First-principles data

r2SCAN+D3(BJ) run on tungstenite (WS₂) (P6₃/mmc, #194) finished: volume = 18 Å³ per atom; vs experiment: volume 17.68 Å³/atom (diffraction)
HSE06 run on HgZn₈ (I4/mmm, #139) finished: density of states within about 0.2 eV of the Fermi level = 0.292 states/eV per atom
PBEsol run on MnGa12 (Im-3) finished: elastic constant C44 = 49.27 GPa, largest spin moment on one atom = 0.583 μB, Poisson's ratio (Hill average) = 0.238, longitudinal speed of sound in a polycrystal = 4.434 km/s, transverse speed of sound in a polycrystal = 2.599 km/s, elastic Debye temperature = 340.9 K
HSE06 run on Au₃NbSe₂Te₂ (Cmm2, #35) finished: calculated smallest direct gap = 1.913 eV, hole mass (harmonic mean over directions) = 0.343 m_e, shear modulus (Hill average) = 17.63 GPa, Young's modulus (Hill average) = 44.41 GPa, Poisson's ratio (Hill average) = 0.260, longitudinal speed of sound in a polycrystal = 2.665 km/s
MACE-MPA-0 (machine-learned potential) run on Si₄GeSn₃ (R3, #146) (remark: without LO-TO splitting) finished: highest zone-center phonon = 312 cm⁻¹
PBEsol run on Ga₂Al₂B₂Sb₅P (C2, #5) finished: volume = 23 Å³ per atom
HSE06 run on GaSb₂BP₄ (Pm, #6) finished: electron effective mass = 0.33 electron masses
HSE06 run on In₂GeSTe₂ (P3m1, #156) finished: elastic constant C33 = 28.65 GPa, elastic constant C44 = 17.58 GPa, Poisson's ratio (Hill average) = 0.293, longitudinal speed of sound in a polycrystal = 3.014 km/s, transverse speed of sound in a polycrystal = 1.631 km/s, elastic Debye temperature = 179.5 K
LDA run on YCo₄Ga (F4̄3m, #216) (remark: doubtful) finished: volume = 13 Å³ per atom
PBEsol run on Mg₂Cu₂Al (Immm, #71) finished: longitudinal speed of sound in a polycrystal = 5.673 km/s, transverse speed of sound in a polycrystal = 3.180 km/s, elastic Debye temperature = 417.3 K
PBEsol run on cubic Pt₃Al, ε_biax = +0.8% in the (110) plane (remark: without LO-TO splitting) finished: highest zone-center phonon = 220 cm⁻¹
revTPSS run on CaCdSi (P63/mmc) finished: density of states within about 0.2 eV of the Fermi level = 0.167 states/eV per atom
PBEsol run on Al₅P₃Sb₂ (R3m, #160), (101̄0)-plane biaxial strain: -4.5%, cell clamped out of plane (remark: without LO-TO splitting) finished: highest zone-center phonon = 479 cm⁻¹
WC run on NaInS₂ (R3̄m, #166), at the lattice parameters of NaInSe₂ finished: calculated smallest direct gap = 1.518 eV
LDA run on BaSrZn₂O₄ (Pmn2₁, #31) finished: volume = 14 Å³ per atom
PBEsol run on Pt3Zn (I4/mmm) finished: resistivity times mean free path, ρλ (along c) = 13.96 10⁻¹⁶ Ω m²